Simulation summary

Formula & Space group & System & Theory & Volume [Å³ per atom] & measured \\
\hline
rutile tin(IV) oxide & P4₂/mnm, no. 136 & - & LAK & 12.3 & volume 11.92 Å³/atom (diffraction) \\
tetragonal HfNbO₆Sr₂ & P4/mmm, no. 123 & under 5 GPa pressure & BLYP & 13.8 & - \\
monoclinic ordered AgCl₀.₈Br₀.₂ & C2/m, no. 12 & +3% equibiaxial strain in (001) & MACE-MPA-0 (machine-learned potential) & 23.3 & - \\
NiAs-type molybdenum mononitride & - & +3% equibiaxial strain in (0001) & SevenNet-0 (machine-learned potential) & 10.6 & unstrained MoN (P63mc): volume 10.01 Å³/atom (diffraction) \\
orthorhombic AgLi₂Sb & Cmcm, no. 63 & +1.6% equibiaxial strain in (001) & LDA & 19.4 & unstrained AgLi2Sb (F-43m): volume 17.83 Å³/atom (diffraction) \\
Bi2O2Se & I4/mmm & - & LDA & 18.1 & volume 18.49 Å³/atom (diffraction) \\
columbium & - & - & LDA & 17.0 & volume 18.07 Å³/atom (diffraction) \\
tetragonal C₃GePb₄ & P-4m2, no. 115 & -1% equibiaxial strain in (001) & r²SCAN & 21.6 & - \\